HSE gives BaGe$_{2}$PN$_{5}$ in P2$_{1}$2$_{1}$2$_{1}$, no. 19 a theoretical energy gap of 4.06 eV.
DD-RSH-CAM with spin-orbit coupling predicts that HfSnO$_{4}$ (hafnium tin oxide) in P2/c, no. 13 has a theoretical energy gap of 6.43 eV.
r2SCAN+rVV10 gives In$_{4}$Se$_{3}$S$_{2}$ in C2/m, no. 12 a theoretical energy gap of 0.00 eV.
r²SCAN gives GaAlGeSiAs2 in P3m1 a theoretical energy gap of 0.82 eV.
r²SCAN gives Hf$_{2}$In$_{8}$C (hafnium indium carbide) in R-3m, no. 166 a theoretical energy gap of 0.00 eV.
HSE gives NaBi(CO$_{3}$)$_{2}$ in Pmc2$_{1}$, no. 26 a theoretical energy gap of 5.09 eV.
r²SCAN predicts that La$_{4}$TiV$_{4}$O$_{15}$ (lanthanum titanium vanadium oxide) in C2/c, no. 15 has a theoretical energy gap of 0.09 eV.
HSE gives BaZrO3 in I4/mcm a theoretical energy gap of 4.73 eV. Measurements on BaZrO3 (perovskite, Pm-3m) find a band gap of 5.0 eV (powder, optical spectroscopy).
HSE predicts that Ba$_{2}$Pb intermetallic in P6$_{3}$/mmc, no. 194 has a theoretical energy gap of 0.00 eV.
HSE predicts that MgAs2Te4 in R-3m has a theoretical energy gap of 0.71 eV.
r2SCAN+rVV10 gives Hg$_{4}$Ga$_{2}$Te$_{6}$IBr in Pm, no. 6 a theoretical energy gap of 0.62 eV.
HSE gives Sr$_{2}$OCl$_{2}$ in Ibam, no. 72 a theoretical energy gap of 4.97 eV.
r2SCANh predicts that LaBiTc2O10 in Pc has a theoretical energy gap of 3.14 eV.
HSE gives LiPbZrVO$_{6}$ in R3, no. 146 a theoretical energy gap of 2.68 eV.
r2SCAN+rVV10 predicts that Pb$_{3}$Bi$_{2}$Te$_{6}$ (lead bismuth telluride) in C2/m, no. 12 (remark: without spin-orbit coupling) has a theoretical energy gap of 0.72 eV.
HSE predicts that ScHO in Pnma, no. 62 has a theoretical energy gap of 3.36 eV.